Simulation summary

Q: What does r2SCAN meta-GGA give for SnS2 (tin disulfide) (#137)?
A: The volume per atom is 27.1 Å3/atom.

Task: estimate the r2SCAN meta-GGA result for CoF2Na5O4 (#2).
Answer: volume per atom 12.9 Å3/atom

Task: estimate the r2SCAN meta-GGA result for Ag2MnS4Sn (#31).
Answer: volume per atom 23.6 Å3/atom

Task: estimate the r2SCAN meta-GGA result for FeHPd5 (#143).
Answer: volume per atom 13.1 Å3/atom

Q: What does DFT (PBE) give for WSBr4 (tungsten thiotetrabromide) (#2)?
A: The volume per atom is 42.6 Å3/atom.
In experiments on WSBr4 (P21/c), the volume is 29.21 Å³/atom (diffraction).

Q: What does r2SCAN meta-GGA give for LaPbSe6Tl (#97)?
A: The volume per atom is 28.5 Å3/atom.

Q: What does r2SCAN+rVV10 give for FeI4Th4 (#12)?
A: The volume per atom is 35.6 Å3/atom.

Task: estimate the r2SCAN meta-GGA result for Ca5N6Si2 (#12).
Answer: volume per atom 14.2 Å3/atom